Simulation summary

| Crystal | Symmetry | Functional | Remark | E_form [eV/atom] | experiment |
|---|---|---|---|---|---|
| Au2GaAlS4 | I-4 | MACE-MPA-0 (machine-learned potential) | - | -0.5 | - |
| rooseveltite (BiAsO4) | - | PBE+D4 | - | -1.2 | BiAsO4 (phase not stated): formation enthalpy = -795.21 kJ/mol (298.15 K) |
| Ba2ScSbO6 | P4/mmm | SevenNet-l3i5 (machine-learned potential) | - | -2.6 | - |
| CdLiBi | P4/nmm | DFT-PBEsol | - | -0.2 | - |
| Ta3Mo | P2/m | PET-MAD-S 1.6 (machine-learned potential) | - | -0.1 | - |
| Nb2CSn MAX phase | - | DFT-r2SCAN | - | -0.5 | - |
| Zn4SnSeTe4 | P4mm | DFT (LDA) | doubtful: it includes the strain energy of another functional's geometry | 0.1 | - |
| PtCuAl2 | P4mm | DFT-r2SCAN | - | -0.4 | - |
| FeBN2 | P-6m2 | DFT (LDA) | doubtful: it relaxed to a cell whose proportions differ from the given one's by over 8% | -0.4 | - |
| B2 CoAl | Pm-3m | DFT-PBEsol | - | -0.6 | formation enthalpy = -110 kJ/mol (thermochemical measurement) |
| ZrWGeSi3 | Amm2 | DFT-PBEsol | - | -0.4 | - |
| IrNi3Si4 | Pm | MACE-MPA-0 (machine-learned potential) | - | -0.6 | - |
| Ni4AgCuBi2 | Pm | PET-OMat-S (machine-learned potential) | doubtful: it relaxed to a cell whose proportions differ from the given one's by over 8% | 0.2 | - |
| LaPbAlNbO6 | P42/mmc | DFT-PBE | - | -2.5 | - |
| TaRu3 | Pm-3m | DFT-PBEsol | - | -0.2 | - |
| GeSb2S4 | R3m | DFT (LDA) | doubtful: the reference from which the result counts may be unsound | -0.3 | - |